DFT results

PBE predicts that a (100)-oriented surface of rutile O₂Ti (P4₂/mnm) (13.9 Å slab) has an average distance from each atom to its closest neighbor of 1.879 Å, a film thickness measured between the outermost atomic centers of 13.60 Å and a shortest interatomic distance of 1.841 Å.

PET-OMat-S+D3(BJ) (machine-learned potential) predicts that a neutral S antisite on the Se site in ordered CdS₀.₅Se₀.₅ (P4̄m2) (32-atom supercell, elemental reference states) has an E_form of -0.27 eV.

HSEsol gives 6H-SZn a calculated largest spacing between adjacent energy levels near the Fermi level of 3.562 eV and a calculated energy gap between occupied and unoccupied states of 3.562 eV. When it is measured, the band gap is 3.84 eV (6H).

AM05 gives a (100) film of TaZrN (about 8 Å thick, with Nb for the outermost Zr) a calculated bandgap energy of 0.00 eV.

PET-OMat-S (machine-learned potential) predicts that a (110)-oriented surface of L10 AgAu (P4/mmm) (10.3 Å slab) has a surface energy per unit area of 0.84 J/m^2.

MEAM (force field) gives a (110)-oriented surface of Li (Fm3̄m) (10.7 Å slab) a surface energy per unit area of 0.43 J/m^2.

PBEsol predicts that a (110)-oriented surface of Cl₂Pb (Fm3̄m) (9.8 Å slab) has an electron affinity χ of 3.35 eV.

LDA predicts that a two-dimensional crystal of S₂W (P6₃/mmc) (2L) has an electron affinity χ of 4.16 eV. As measured, S2W (R3m) has an electron affinity of 3.62 eV (film, 1 layer, inverse photoemission with UPS).

PBE gives a neutral O vacancy (next to 1 Hf) in ordered PbHf₀.₅Ti₀.₅O₃ (P4mm) (30-atom supercell, elemental reference states) an E_form of 4.93 eV.

PBEsol+D3(BJ) gives CGe₂Si₂Sn (Imm2) an electronic density of states near the Fermi level (within about 0.2 eV) of 0.228 states/eV per atom.

BLYP predicts that Sc3In3Ga2BAl3N12 (P3) (remark: doubtful: it includes the strain energy of another functional's geometry) has a ΔHf of -0.97 eV per atom.

PBE gives a (001)-oriented surface of Si₂Ta (Fddd) (6.5 Å slab) an average distance from each atom to its closest neighbor of 2.604 Å, a film thickness measured between the outermost atomic centers of 4.534 Å and a shortest interatomic distance of 2.558 Å.

LDA predicts that As₄GaIn₄N (Imm2) has a mean atomic volume of 23.7 Å³/atom.

HSE06 gives Zn on the Al site (site 1 of 2) in Al₂B₃P₅ (Cm) (1 of 6 replaced) a calculated energy gap between occupied and unoccupied states of 0.000 eV.

PBEsol gives SiZr₂ (I4/mcm) an electronic density of states near the Fermi level (within about 0.4 eV) of 0.572 states/eV per atom.

MACE-MPA-0 (machine-learned potential) predicts that As on the Te site (site 3 of 6) in a sheet of Bi₃SbTe₆ (1 of 12 replaced) has a substitution energy E_sub of 1.02 eV.

PET-OMat-S (machine-learned potential) predicts that MgGeN2 (R-3m) has a mean atomic volume of 9.7 Å³/atom.

PBE predicts that a (112̄0)-oriented surface of AsGa₂N (P3m1) (5.4 Å slab) has a surface energy per unit area of 0.29 J/m^2.

PBE predicts that the (10-10) surface of MoN (P63/mmc) (9.9 Å film) has a WF of 4.73 eV. Experiment gives MoN (phase not stated) a work function of 5.33 eV (capacitor top electrode material).

PBE predicts that Al on the Si site (site 2 of 3) in ordered Sn₀.₂₅Si₀.₂₅Ge₀.₅ (P3m1) (1 of 9 replaced) has a lattice constant a of 4.188 Å, a length of lattice vector c of 20.49 Å, an average bond length at the dopant site (4 nearest neighbors) of 2.543 Å and an atomic volume change ΔΩ/Ω0 of 0.248 %.

PBE+D3(BJ) predicts that InN (remark: doubtful: it includes the strain energy of another functional's geometry) has a ΔHf of 0.00 eV per atom. In the lab, it shows a formation enthalpy of -4.6 kcal/mol (wurtzite, 298 K).

PBEsol gives Fe₃Y (R3̄m) a magnetic moment of 1.36 μB/atom. As measured, it has a saturation moment per atom of 1.25 μB.

SevenNet-l3i5+D3(BJ) (machine-learned potential) predicts that a two-dimensional crystal of ordered W₀.₅Mo₀.₅SSe (Pm) (thickness 1 layer) has a cleavage energy Ecl of 0.53 J/m^2.

PET-OMat-S (machine-learned potential) gives ordered NbW₀.₅Mo₁.₅ (Cmm2) a mean atomic volume of 16.6 Å³/atom.